Computed values

When Nb6PdGa in P3 is calculated with r2SCAN, the formation enthalpy is -0.23 eV per atom. When the V-Pd compound VPd3 in P63/mmc, #194 is calculated with PET-OMat-S (machine-learned potential), the incompressibility is 167 GPa. In the lab, VPd3 (I4/mmm) shows a bulk modulus of 180.3 GPa (ultrasonic sound velocities at 10 MHz). When the Zr-Cd-Mg compound ZrCdMg2 in P4/mmm, #123 is calculated with PBEsol (remark: without LO-TO splitting), the top zone-centre optical mode is 275 1/cm. When the Ni-Au-Sn compound Ni2AuSn2 in P3m1, #156 is calculated with rSCAN, the density of states N(E) averaged over approximately E_F ± 0.2 eV is 0.382 states/eV per atom. When MgMnCu2N (magnesium manganese copper nitride) in P4/mmm, #123 is calculated with TM, the density of states N(E) averaged over approximately E_F ± 0.4 eV is 0.337 states/eV per atom and the max. atomic spin moment m_s is 2.609 μ_B. When Cs4AuH3 (cesium gold hydride) in Fmmm, #69 (Fmmm order) is calculated with HSE06, the E − E(Pmmm ordering) is 1.609 meV/atom. When MoCu3Se4 (molybdenum copper selenide) in P-43m, #215 is calculated with LDA, the density of states N(E) averaged over approximately E_F ± 0.2 eV is 0.858 states/eV per atom, the isotropic shear modulus μ (Hill approximation) is 18.76 GPa, the polycrystalline Young's modulus (Hill) is 48.76 GPa, the elastic tensor component C11 is 64.92 GPa, the elastic tensor component C12 is 28.30 GPa and the elastic tensor component C44 is 19.07 GPa. We ran r2SCAN on Sn2Zn2SeTe3 in I4/mmm, #139 and found that its density of states N(E) averaged over approximately E_F ± 0.2 eV is 0.263 states/eV per atom. When the Ta-Ru-Cu-Pt compound TaRuCu3Pt in R3m, #160 is calculated with r2SCAN, the lattice constant a is 4.786 Å, the c-axis lattice parameter is 12.21 Å, the volumetric mass density is 13.74 g/cm³ and the average nearest-neighbor distance ⟨d_NN⟩ is 2.533 Å. We ran PET-OMat-S (machine-learned potential) on Rh4Co5 in I4/mmm and found that its isotropic shear modulus μ (Hill approximation) is 95.17 GPa, its polycrystalline Young's modulus (Hill) is 220.7 GPa, its elastic tensor component C11 is 262.4 GPa, its elastic tensor component C12 is -8.05 GPa, its elastic tensor component C13 is 71.12 GPa and its elastic tensor component C33 is 179.5 GPa. When C22H14N2 in P21/c, #14 (at 2 GPa) is calculated with r2SCAN+D3(BJ) (remark: without LO-TO splitting), the top zone-centre optical mode is 3560 1/cm. When Ba2SrAlO (barium strontium aluminum oxide) in P4/mmm, #123 is calculated with MACE-MPA-0 (machine-learned potential), the elastic tensor component C44 is 29.23 GPa, the Voigt-Reuss-Hill Poisson ratio ν_VRH is 0.223, the polycrystalline longitudinal elastic wave velocity v_l is 3.952 km s⁻¹, the transverse sound velocity v_t of the polycrystalline aggregate is 2.359 km s⁻¹ and the Debye characteristic temperature from elastic data is 246.5 K. When rock-salt LuBi in Fm-3m (-1% uniaxial strain along [001]) is calculated with WC, the density of states N(E) averaged over approximately E_F ± 0.2 eV is 0.152 states/eV per atom, the mean Fermi velocity ⟨v_F⟩ is 7.640 10⁵ m/s, the strain energy per atom is 1.471 meV/atom and the uniaxial stress σ (positive in tension) is -1.579 GPa. We ran mBEEF on RbPrO2 (rubidium praseodymium oxide) in R-3m, #166 and found that its magnetic moment is 0.50 μB per atom. When CClAs in I4mm, #107 is calculated with HSE06+D3, the volumetric mass density is 1.831 g/cm³, the average nearest-neighbor distance ⟨d_NN⟩ is 1.631 Å, the lattice constant a is 5.544 Å, the c-axis lattice parameter is 7.224 Å and the average distance from the As site to its first coordination shell is 1.655 Å. When the Ti-Ta-Nb compound TiTaNb in P3m1, #156 is calculated with PBEsol, the elastic tensor component C13 is 121.1 GPa, the elastic tensor component C33 is 267.4 GPa, the elastic tensor component C44 is 48.90 GPa, the Voigt-Reuss-Hill Poisson ratio ν_VRH is 0.365, the polycrystalline longitudinal elastic wave velocity v_l is 4.747 km s⁻¹ and the transverse sound velocity v_t of the polycrystalline aggregate is 2.186 km s⁻¹. When Nb3CrN3 (niobium chromium nitride) in Immm, #71 is calculated with SevenNet-l3i5 (machine-learned potential), the lowest optical phonon frequency at Γ (imaginary shown as negative) is -249.0 1/cm. We ran MGGAC on Sr2ZnNSb in P21/m and found that its calculated smallest valence-to-conduction band gap at the same k-point is 1.394 eV. When CSi5 in P-3m1 is calculated with r2SCAN, the volumetric mass density is 2.362 g/cm³, the average nearest-neighbor distance ⟨d_NN⟩ is 2.163 Å, the lattice constant a is 3.728 Å, the c-axis lattice parameter is 17.81 Å and the C-site bond length averaged over the 4 nearest neighbours is 2.119 Å. We ran TM on MnRhCoSi in F-43m (-3% biaxial strain in the (001) plane, other dimensions held) and found that its magnetic moment is 1.25 μB per atom. When C8H9NOS in P-1, #2 (at 1.5 GPa) is calculated with HSE06+D3(BJ), the cell volume per atom is 8.9 Å3/atom. As measured, C8H9NOS (P-1) at ambient pressure has a volume of 10.35 Å³/atom (223 K, diffraction). We ran WC on CsPbBr3 in I4/mcm (remark: doubtful: it includes the strain energy of another functional's geometry) and found that its formation enthalpy is -1.41 eV per atom. When C18H10Cl2O2S2 in P-1 (at 3 GPa) is calculated with mBJ (remark: doubtful), the electron band mass is 4.79 mₑ. We ran SevenNet-0 (machine-learned potential) on Na2Nb2SeS5 in Cm and found that its lowest optical phonon frequency at Γ (imaginary shown as negative) is 36.77 1/cm. We ran LAK on Cd2SeTe in P4/nmm, #129 (+3% uniaxial strain along [100], other dimensions held) and found that its density of states N(E) averaged over approximately E_F ± 0.2 eV is 0.172 states/eV per atom. When Y8C2BiPb3 in Amm2, #38 is calculated with PBEsol, the cell volume per atom is 25.8 Å3/atom. We ran MACE-MPA-0 (machine-learned potential) on the Ni-Au-Sn compound Ni3AuSn2 in P63/mmc, #194 and found that its incompressibility is 111 GPa. When CSe2 (carbon diselenide) in Cmce, #64 is calculated with HLE17, the calculated smallest valence-to-conduction band gap at the same k-point is 2.447 eV. When the Ba-Sn compound BaSn in P63/mmc, #194 is calculated with HSE12s, the calculated bandgap is 0.00 eV. When In2AlP2As in Cm, #8 is calculated with r2SCAN-L, the formation enthalpy is -0.45 eV per atom. When Ba6TiO8 (barium titanium oxide) in Fm-3m, #225 is calculated with rigid-ion Morse (force field), the lowest optical phonon frequency at Γ (imaginary shown as negative) is 56.20 1/cm. We ran rMS-RPBEl on the Ti-Ni-Co compound TiNiCo2 in P4/mmm, #123 (at 2.5 GPa) and found that its magnetic moment is 0.45 μB per atom.